Computed values

r2SCAN+rVV10 predicts that Ag1 Br1 Cl1 Cs1 (P4/nmm) has a volume of 33 Å³/atom.

r2SCAN+rVV10 gives Th2O2NCl (Pmmn) a volume of 17 Å³/atom.

r2SCAN+rVV10 predicts that In3 P3 S4 Sn4 (R3m) has a volume of 25 Å³/atom.

r2SCAN+rVV10 gives In13 N3 (P3m1) a volume of 22 Å³/atom.

r2SCAN gives Be16 C9 U1 (R-3m) a volume of 7 Å³/atom.

In experiments on RbAsO2 (Pbcm), the volume is 19.13 Å³/atom (diffraction). r2SCAN+rVV10 gives rubidium metaarsenite (Pbcm) a volume of 19 Å³/atom.

r2SCAN gives Li1 Rb1 Se1 (P4/nmm) a volume of 27 Å³/atom.

r2SCAN gives Ir1 Pb2 Zr6 (P-62m) a volume of 23 Å³/atom.

Experimentally, BaBeF4 (Pnma) has a volume of 13.59 Å³/atom (diffraction). r2SCAN gives barium tetrafluoroberyllate (I41/a) a volume of 14 Å³/atom.

r2SCAN+rVV10 gives CuAl2Se3Br2 (P-3m1) a volume of 26 Å³/atom.

PBEsol predicts that Sr2Mg3PtZn4 (P4mm) has a volume of 22 Å³/atom.

r2SCAN+rVV10 gives H1 Sb1 Si1 (Cmc21) a volume of 21 Å³/atom.

r2SCAN+rVV10 predicts that Ba2 Pt1 Rh3 (R-3m) has a volume of 20 Å³/atom.

r2SCAN gives Be2ZnP2 (P-3m1) a volume of 14 Å³/atom.

r2SCAN+D3 predicts that F6 H3 N1 (P1) has a volume of 12 Å³/atom.

r2SCAN+rVV10 predicts that Ba2 Cl6 Zn1 (Fm-3m) has a volume of 25 Å³/atom.